DFT results

DFT (PBEsol) run on rhombohedral perovskite LaAlO₃, +1% uniaxial strain parallel to [0001] finished: computed E_g = 3.92 eV; vs experimental value: unstrained LaAlO3 (rhombohedral perovskite, R-3c): band gap = 5.5 eV (single crystal, 300 K, VUV optical absorption)
GFN1-xTB (tight binding) run on ordered Hf₀.₂Ti₀.₈N [No. 87], -0.8% uniaxial strain parallel to [100] finished: E_strained − E_unstrained = 0.491 meV/atom, σ_uniaxial (tensile > 0) = -2.399 GPa
PET-OMAD-S (machine-learned potential) run on Sn2SiGe3 [P3m1], +1.5% biaxial strain in the (0001) plane, other dimensions held finished: E_strained − E_unstrained = 4.731 meV/atom, mean in-plane stress (negative in compression) = 1.872 GPa
DFT-LDA run on Pb₄C₃Ge [No. 215] finished: bulk modulus = 78 GPa
DFT (PBE) run on RbSbRu₂O₆ [No. 123] finished: enthalpy of formation = -0.96 eV atom⁻¹
DFT (r2SCAN) run on PtSb [No. 194], initial structure: wurtzite finished: energy relative to the P63/mmc phase = 214.4 meV/atom
DFT (PBEsol) run on AlAsO₄ [No. 82], under biaxial strain of +1.6% in the (001) plane, other dimensions fixed finished: computed lowest direct band-gap energy E_dir = 4.313 eV
r2SCAN+SOC run on MoO₂, 2D sheet finished: IP = 6.89 eV
vdW-DF run on Hf3Zr2S10 [P-3m1] (remark: doubtful: it includes the strain energy of another functional's geometry) finished: enthalpy of formation = -1.88 eV atom⁻¹
DFT (PBE) run on NbO [No. 221], (001)-plane biaxial strain: -1% finished: mean atomic volume = 12.7 A^3/atom; vs experimental value: unstrained NbO (Pm-3m): volume = 12.44 Å³/atom (diffraction)
DFT (PBEsol) run on MgCoO₂ [No. 166], under 6 GPa pressure finished: mean atomic volume = 8.9 A^3/atom
DFT (PBE) run on NaLaPI [P4/mmm], on the lattice of NaLaAsI finished: elastic stiffness c33 = 59.14 GPa, elastic stiffness c44 = 13.98 GPa, VRH Poisson's ratio = 0.237, speed of sound (longitudinal, polycrystalline) = 3.875 km/s, polycrystalline shear wave velocity = 2.275 km/s, Θ_D (elastic) = 237.4 K
DFT (PBE) run on ordered Sn₀.₅Ge₀.₅S, 2D sheet, at the lattice parameters of SnGeSe₂ (remark: doubtful) finished: E_vac − E_CBM = 3.66 eV
DFT (PBEsol) run on Al₂Te₃ [No. 146] finished: hole conductivity effective mass (directional harmonic mean) = 0.420 m_e
DFT (r2SCAN) run on fluorite-type PtSn₂ [No. 225] finished: average DOS within approximately ±0.2 eV of the Fermi level = 0.317 states/eV per atom, mean Fermi velocity ⟨v_F⟩ = 9.382 10⁵ m/s
PET-MAD-S 1.6 (machine-learned potential) run on NbW2Mo3 [C2/m], +1.6% biaxial strain in the (010) plane, other dimensions held finished: E_strained − E_unstrained = 11.14 meV/atom, mean in-plane stress (negative in compression) = 6.704 GPa
DFT (PBEsol) run on ordered ZnGa₀.₅In₁.₅O₄ [No. 166] finished: mass density = 6.566 g cm⁻³, mean nearest-neighbour (NN) spacing = 2.041 Å, unit cell dimension a = 6.244 Å, lattice constant c = 15.12 Å, average nearest-neighbor distance at the 6-coordinate In site = 2.168 Å
PET-OMat-S (machine-learned potential) run on C14 Laves phase NbFe₂ finished: mean atomic volume = 13.1 A^3/atom
PBE+U run on La₃Co₅HfO₁₄ [No. 1] finished: mean atomic volume = 13.5 A^3/atom
DFT (r2SCAN) run on Li₂MnF₆ [No. 136] finished: net magnetic moment μ = 0.33 μ_B/atom
DFT (PBEsol) run on IrAgCu [No. 156], at the lattice parameters of CoAgCu (remark: doubtful) finished: mean Fermi velocity ⟨v_F⟩ = 4.139 10⁵ m/s
DFT (PBE) run on TbTe [No. 139] (remark: not the ground state) finished: mass density = 7.691 g cm⁻³, mean nearest-neighbour (NN) spacing = 3.137 Å, unit cell dimension a = 4.437 Å, lattice constant c = 6.285 Å, average nearest-neighbor distance at the 6-coordinate Te site = 3.139 Å
MEAM (force field) run on 33R-SiC, +1.5% uniaxial strain parallel to [11-20] finished: E_strained − E_unstrained = 2.558 meV/atom, σ_uniaxial (tensile > 0) = 5.266 GPa
r2SCAN0 run on GaBAs₂ [No. 160] finished: computed lowest direct band-gap energy E_dir = 1.702 eV
hybrid DFT (HSE06) run on RbNiCl₃ [No. 194], under biaxial strain of -3% in the (0001) plane, other dimensions fixed finished: computed E_g = 3.85 eV
PET-OMat-S (machine-learned potential) run on Ti₆NbN₇ [No. 166], under 3 GPa pressure finished: mean atomic volume = 9.7 A^3/atom
DFT (r2SCAN) run on TaNb₅P₆ [No. 8] finished: enthalpy of formation = -1.09 eV atom⁻¹
DFT (r2SCAN) run on TiTaSi4 [F222], +1.5% uniaxial strain along [100] finished: mean atomic volume = 14.4 A^3/atom
DFT-LDA run on BaSb₂O₆ [No. 162] finished: mean atomic volume = 15.6 A^3/atom; vs experimental value: volume = 15.59 Å³/atom (294 K, diffraction)
DFT (r2SCAN) run on InGaNAs [P3m1], +0.5% biaxial strain in the (11-20) plane finished: lattice strain perpendicular to the (11-20) planes = -0.369 %
DFT (PBEsol) run on CeLaTe₆, 2D sheet, both in-plane lattice constants changed by +0.5% (remark: doubtful) finished: net magnetic moment μ = 0.08 μ_B/atom
AM05 run on dhcp Cu finished: mean atomic volume = 11.2 A^3/atom; vs experimental value: Cu (Fm-3m): volume = 11.58 Å³/atom (diffraction)